Crystal & Space group & Case & Functional & Remark & Theoretical band gap [eV] & experiment \\
\hline
rock-salt NiO & - & - & PBEsol+U & doubtful & 0.0 & band gap = 4.1 eV (rock salt, ceramic, diffuse reflectance spectroscopy) \\
wurtzite AlN(10$\bar{1}$0) & No. 186 & film thickness 10.8 Å & HSEsol & - & 3.8 & bulk AlN (hexagonal, P63mc): band gap = 6.0 eV \\
orthorhombic ordered NiGe$_{0.5}$Si$_{0.5}$(1 1 0) & No. 25 & film thickness 4.6 Å & RPBE & - & 0.0 & - \\
orthorhombic ordered Sc$_{0.6}$In$_{0.4}$N & No. 71 & - & GGA-PBEsol & - & 1.0 & - \\
trigonal ordered Ga$_{0.5}$Al$_{0.5}$N(11$\bar{2}$0) & No. 156 & film thickness 6.3 Å & PBE0@PBE & - & 4.1 & - \\
Hf2ZrTiO8 & P2/m & - & HSE06 & - & 3.9 & - \\
rhombohedral In$_{2}$CS & No. 160 & - & HSE06 & - & 0.3 & - \\
trigonal GeSi$_{2}$(11$\bar{2}$0) & No. 156 & 5.9 Å film with H-terminated surfaces & GGA-PBE & - & 1.6 & - \\
D022 VNi$_{3}$(1 0 0) & No. 139 & film thickness 3.5 Å & GGA-PBEsol & - & 0.0 & - \\
Mg3P2 & P-3m1 & - & LAK & - & 1.9 & Mg3P2 (Ia-3): band gap = 1.6 eV (approximate value) \\
monoclinic AlNbAs$_{2}$Br$_{2}$ & No. 6 & sheet, layer count 2 & optB88-vdW & - & 0.2 & - \\
MnFeNi & I4mm & - & GGA-PBEsol & doubtful & 0.0 & - \\
trigonal ordered Mg$_{0.25}$Cd$_{0.25}$Zn$_{0.5}$S & No. 156 & - & HSE06@PBE & - & 2.8 & - \\
rock-salt TiN & Fm-3m & (110) surface, 9.0 Å film & GGA-PBE & - & 0.0 & bulk TiN (rock-salt (B1), Fm-3m): band gap = 0 eV (a metal, no gap) \\
rhombohedral InGaS$_{3}$(10$\bar{1}$0) & No. 155 & film thickness 7.4 Å & GGA-PBEsol & - & 1.4 & bulk InGaS3 (P61): band gap = 2.73 eV (imaging spectroscopic ellipsometry) \\
monoclinic ordered In$_{0.5}$Ga$_{0.5}$N & No. 8 & - & GGA-PBEsol & - & 0.5 & In0.5Ga0.5N (alloy, wurtzite, P63mc): band gap = 1.75 eV (film, 295 K, optical absorption) \\
HfZrTaSe6 & P312 & sheet, 2 layers & rev-vdW-DF2 & - & 0.0 & - \\
monoclinic GeSi$_{2}$N$_{4}$(0 1 0) & No. 11 & film thickness 6.0 Å & GGA-PBE & - & 1.5 & - \\
SnPt$_{2}$S$_{2}$Se$_{4}$ & - & sheet & HSE06 & - & 2.5 & - \\
orthorhombic GeS & - & - & TPSS & - & 1.1 & band gap = 1.6 eV \\
zinc-blende ZnTe & - & - & HSE06@PBE & - & 2.2 & band gap = 2.26 eV (cubic, 300 K) \\
monoclinic ordered Ge$_{0.4}$Si$_{0.6}$(1 1 0) & No. 12 & 7.7 Å film with H-terminated surfaces & GGA-PBE & - & 1.5 & - \\
orthorhombic ordered Na$_{0.5}$Li$_{0.5}$Ba$_{0.5}$Ca$_{2.5}$N & No. 38 & - & GGA-PBEsol & - & 0.0 & - \\
wolframite-type ScTaO4 & P2/c & - & GGA-PBE & - & 4.2 & - \\